Calculated properties

zinc-blende ScN, under 4.5 GPa pressure | PBE | volume: 14 Å³/atom; vs experiment: ScN (Fm-3m) at ambient pressure: volume 10.94 Å³/atom (diffraction)
GaAlN2 (space group Cm), +1% uniaxial strain along [010] | MACE-MPA-0+D3(BJ) (machine-learned potential) | energy relative to the unstrained cell: 0.985 meV/atom | uniaxial stress, positive in tension: 2.815 GPa
Mo₄ZrN₅ (space group #71) | PET-MAD-S 1.6 (machine-learned potential) (remark: without LO-TO splitting) | top optical phonon: 627 cm-1
TaWSe₄ (space group #187) | r²SCAN | density of states within about 0.2 eV of the Fermi level: 0.409 states/eV per atom